{"compound": "I3 Li7 O2", "space_group": "#139", "method": "r²SCAN+D4", "calculated smallest direct gap [eV]": 4.941}
{"compound": "gold(I) sulfide", "space_group": "#224", "system": "+0.8% [111] uniaxial strain", "method": "DD-r²SCANH", "calculated smallest direct gap [eV]": 3.251}
{"compound": "Bi3 O2 Sb1 Se4", "space_group": "#8", "method": "HISS+SOC", "calculated smallest direct gap [eV]": 1.132}
{"compound": "La5YO9", "space_group": "P3m1", "method": "TASK", "calculated smallest direct gap [eV]": 5.227}
{"compound": "Ba2PbF6", "space_group": "Immm", "system": "+0.8% biaxial strain in the (010) plane", "method": "LDA", "calculated smallest direct gap [eV]": 5.043}
{"compound": "MgZnO2 (magnesium zinc oxide)", "space_group": "#141", "system": "(001) in-plane biaxial strain of -2.25%", "method": "MGGAC", "calculated smallest direct gap [eV]": 4.203, "experimental value": "MgZnO2 (alloy, P63mc): band gap = 4.5 eV (film)"}
{"compound": "Cl1 Pb1 Te1 Tl1", "space_group": "#160", "method": "DSH", "calculated smallest direct gap [eV]": 1.473}
{"compound": "RbCdP (rubidium cadmium phosphide)", "space_group": "#187", "system": "constrained to the CsCdP lattice", "method": "M11", "calculated smallest direct gap [eV]": 4.415}
{"compound": "barium orthogermanate", "space_group": "#139", "method": "r²SCAN", "calculated smallest direct gap [eV]": 3.569}
{"compound": "InAl2P3 (indium aluminum phosphide)", "space_group": "#156", "system": "(0001) in-plane biaxial strain of +1%", "method": "r²SCAN", "calculated smallest direct gap [eV]": 2.390}
{"compound": "Br3 Ca1 P1 Zn2", "space_group": "#6", "method": "HSE06", "calculated smallest direct gap [eV]": 2.762}
{"compound": "V2MoO8 (vanadium molybdenum oxide)", "space_group": "#35", "method": "HSE06", "calculated smallest direct gap [eV]": 2.677}
{"compound": "As5 Ga8 P1 Sb2", "space_group": "#160", "method": "HSE06", "calculated smallest direct gap [eV]": 0.361, "hole mass (harmonic mean over directions) [m_e]": 0.154}
{"compound": "B5PAs3Sb", "space_group": "R3m", "method": "GGA-PBEsol", "calculated smallest direct gap [eV]": 1.522}
{"compound": "GaAlN2 (gallium aluminum nitride)", "space_group": "#166", "method": "DD-RSH-CAM", "calculated smallest direct gap [eV]": 4.872}
{"compound": "LiSc2TaO6 (lithium scandium tantalum oxide)", "space_group": "#146", "system": "(0001) in-plane biaxial strain of +2.25%", "method": "DD-RSH-CAM+SOC", "calculated smallest direct gap [eV]": 7.393}
{"compound": "Ga1 Ge1 Na1 O4", "space_group": "#82", "method": "DD-r²SCANH", "calculated smallest direct gap [eV]": 7.376}
{"compound": "TlGa3Al2P6", "space_group": "P3m1", "method": "HSE06", "calculated smallest direct gap [eV]": 1.386}
{"compound": "Cu2 Mg1 S4 Si1", "space_group": "#121", "method": "r²SCAN", "calculated smallest direct gap [eV]": 2.148, "experimental value": "Cu2 Mg1 S4 Si1 (Pmn21): band gap = 3.2 eV (powder, UV/Vis/NIR diffuse reflectance)"}
{"compound": "calcium ferrate(VI)", "space_group": "#88", "method": "PBEsol+SOC", "calculated smallest direct gap [eV]": 0.794}
{"compound": "BeCdHgTe3 (beryllium cadmium mercury telluride)", "space_group": "#156", "method": "HSE06", "calculated smallest direct gap [eV]": 1.340}
{"compound": "zinc-blende SiGe", "space_group": "#216", "method": "DD-RSH-CAM", "calculated smallest direct gap [eV]": 2.401}
{"compound": "Ca1 Cl2 N2", "space_group": "#12", "system": "(001) in-plane biaxial strain of +0.8%", "method": "DD-r²SCANH", "calculated smallest direct gap [eV]": 10.16}
{"compound": "pyrite-type ZnSe2", "space_group": "Pa-3", "method": "SCAN+rVV10", "calculated smallest direct gap [eV]": 1.351}